DFT results

At the PET-OMAD-S (machine-learned potential) level, ScPb<sub>2</sub>SbS<sub>6</sub> [Fm-3m] shows an average volume per atom of 23.4 Å³ per atom.

According to rev-vdW-DF2, SiC [P-6m2] has an average volume per atom of 9.1 Å³ per atom. As measured, SiC (24-layer polytype, R3m) has a volume of 10.37 Å³/atom (diffraction).

At the SCAN level, antiperovskite Co<sub>3</sub>SnC [Pm-3m] (spin-unpolarized) shows an average volume per atom of 10.9 Å³ per atom.

At the DFT (PBE) level, Ga<sub>3</sub>Sb<sub>2</sub>PAs<sub>4</sub> [R3m] shows an average volume per atom of 27.7 Å³ per atom.

According to CHGNet 0.3.0 (machine-learned potential), cubic perovskite RbMnF<sub>3</sub> ((001) biaxial strain, ε = +2%) has an average volume per atom of 16.3 Å³ per atom.

At the PBE+D3(BJ) level, HgPbSTe [R3m] (at p = 2 GPa) shows an average volume per atom of 32.7 Å³ per atom.

According to DFT (PBEsol), NbTaCSi [R3m] has an average volume per atom of 13.9 Å³ per atom.

At the r2SCAN meta-GGA level, Ga<sub>4</sub>Al<sub>2</sub>P<sub>3</sub>As<sub>3</sub> [P3m1] (-0.5% [11-20] uniaxial strain) shows an average volume per atom of 21.5 Å³ per atom.

According to DFT (PBE), SrCaAl<sub>4</sub>Si<sub>4</sub> [P2/m] ((001) biaxial strain, ε = -3%) has an average volume per atom of 21.0 Å³ per atom.

According to DFT (PBEsol), Cd2Hg5Te7 [R3m] has an average volume per atom of 34.5 Å³ per atom.

At the DFT (PBE) level, Li<sub>2</sub>ZrWO<sub>6</sub> [R3] shows an average volume per atom of 11.0 Å³ per atom.

At the MACE-MPA-0 (machine-learned potential) level, CaZnO<sub>2</sub> [Cmmm] shows an average volume per atom of 15.7 Å³ per atom.